crystal  symmetry  case  method  remark  result  observed
TaPd  P4/nmm, tetragonal  under uniaxial strain of -1% in the [100] direction  PET-OMat-S (machine-learned potential)  -  total energy per atom referenced to zero strain 0.085 meV/atom; stress along the uniaxial loading direction (positive for tension) -0.207 GPa  -
C₄H₁₂Br₄CuN₂  C2/c, monoclinic  9 GPa  HSE06+D3  -  calculated band gap 1.85 eV  -
vacancy-ordered double perovskite caesium hexachloroplatinate  Fm3̄m, cubic  under uniaxial strain of -0.8% in the [110] direction  GLLB-SC  doubtful  electron effective mass 1.01 m0  -
Ba₂AuNiSb₂  P6̄m2, hexagonal  -  HSE06  -  second-order elastic constant C33 72.47 GPa; second-order elastic constant C44 24.92 GPa; Hill-averaged Poisson ratio 0.304; v_L (polycrystal) 3.402 km/s; polycrystalline transverse sound velocity 1.806 km/s; elastic Debye temperature θ_D 193.6 K  -
Ga₂AsBi  I4̄2d, tetragonal  -  optPBE-vdW  -  lowest q = 0 optical phonon frequency ν_opt (minus sign if imaginary) 40.35 cm^-1  -
WMn2Ge  P4/mmm  -  rSCAN  without LO-TO splitting  maximum zone-center phonon frequency (no LO-TO splitting) 334 cm^-1  -
kotulskite (palladium monotelluride)  -  shear strain of +1.5% between the [11̄00] and [0001] directions  r2SCAN  -  lowest q = 0 optical phonon frequency ν_opt (minus sign if imaginary) 73.57 cm^-1  -
HgBr2  Cmc21  at 4.5 GPa  rev-vdW-DF2  -  average volume per atom 26.2 A^3/atom  HgBr2 (Cmc21) at ambient pressure: volume 32.73 Å³/atom (diffraction)
Ti2Mo2CN  Imm2  -  r2SCAN  -  calculated band gap 0.00 eV  -
Co₂PdGeSi₂  P4/mmm, tetragonal  -  r2SCAN  -  net magnetic moment μ 0.26 μB/atom  -
Ca₄Ir₂NiPtN₄  Fmmm, orthorhombic  -  PET-OMat-S (machine-learned potential)  -  incompressibility 109 GPa  -
Y₂PdAu₃Ga₄  P4̄m2, tetragonal  -  PBEsol  without LO-TO splitting  maximum zone-center phonon frequency (no LO-TO splitting) 243 cm^-1  -
chalcopyrite silver indium diselenide  -  -  HSE06  -  calculated direct band gap 0.995 eV  band gap 1.22 eV (chalcopyrite, 13 K, optical absorption)
HfZrGe₂O₈  C2/m, monoclinic  -  PBEsol  -  static dielectric constant ε_0 22.3  -
ScPtNS  P4/mmm, tetragonal  -  r2SCAN  -  density of states N(E) averaged over approximately E_F ± 0.2 eV 0.221 states/eV per atom; average band velocity magnitude at E_F 10.54 10⁵ m/s  -
Ti₆ZnGa  Pm3̄, cubic  -  r2SCAN  -  lattice parameter a 5.046 Å; density ρ 5.458 g/cm^3; nearest-neighbor distance averaged over all atoms 2.588 Å; shortest Zn–neighbor distance in the first coordination shell 2.818 Å; distance from zinc to the furthest atom in its first coordination sphere 2.818 Å  -
Cs₃H₂F  P3̄m1, trigonal  -  PBE0  -  calculated band gap 4.50 eV  -
PbCaSn₂O₆  P4/mmm, tetragonal  -  AM05  doubtful  hole conductivity effective mass (directional harmonic mean) 1.436 m0  -
Ge₆SSeTe₄  P3̄m1, trigonal  -  MACE-MPA-0 (machine-learned potential)  -  lowest q = 0 optical phonon frequency ν_opt (minus sign if imaginary) -85.83 cm^-1  -
Mg4NiSTe4  I-4  -  PET-OMat-S (machine-learned potential)  -  incompressibility 40 GPa  -
CdZn₃S₃Te  R3m, rhombohedral  -  PET-OMat-S (machine-learned potential)  without LO-TO splitting  maximum zone-center phonon frequency (no LO-TO splitting) 276 cm^-1  -
Pt₄Cu₃Al  I4/mmm, tetragonal  (001) plane strained biaxially by -2%  PBEsol  -  average volume per atom 13.4 A^3/atom  -
Pd₅PbP  P4/mmm, tetragonal  -  PBEsol  -  reflectance (589 nm) 62.52 %; n(589 nm) 2.820; extinction coefficient at 589 nm 3.938; extinction coefficient at 193 nm 1.714  -
Cs2PdCdBr6  I4/mmm  -  r2SCAN  -  average volume per atom 33.9 A^3/atom  -
CaMg₂S₃  C2/m, monoclinic  -  PBEsol  -  v_L (polycrystal) 7.037 km/s; polycrystalline transverse sound velocity 4.157 km/s; elastic Debye temperature θ_D 513.6 K  -
ordered Ta₀.₆Nb₀.₄C  Immm, orthorhombic  -  HSE06  -  calculated band gap 0.00 eV  -
BaAgPTe₄  I4̄, tetragonal  -  r2SCAN  -  electron effective mass 1.02 m0  -
Eu2H3Cl  P-3m1  -  PBEsol  -  lattice parameter a 3.937 Å; lattice parameter c 6.555 Å; density ρ 6.460 g/cm^3; nearest-neighbor distance averaged over all atoms 2.444 Å; shortest Cl–neighbor distance in the first coordination shell 2.986 Å; distance from chlorine to the furthest atom in its first coordination sphere 3.278 Å  -
Co2Ge  Pnma  +0.8% uniaxial strain along [010]  PBEsol  -  distance from germanium to the furthest atom in its first coordination sphere 2.622 Å; mean transverse strain ε_trans -0.245 %  -
Ru₂Co₃Pd₂  C2/m, monoclinic  -  HSE12s  -  density of states N(E) averaged over approximately E_F ± 0.2 eV 0.356 states/eV per atom; electron spin polarization in an energy window around E_F -36.34 %; maximum spin magnetic moment on a single atom 2.615 Bohr magnetons  -
FeNi₅  P4/mmm, tetragonal  (001) plane strained biaxially by +1%  PBEsol  -  average volume per atom 10.6 A^3/atom  -
Zr₃SSe₃Te₂  P3m1, trigonal  (0001) plane strained biaxially by -1.2%  vdW-DF-cx  -  average volume per atom 25.2 A^3/atom  -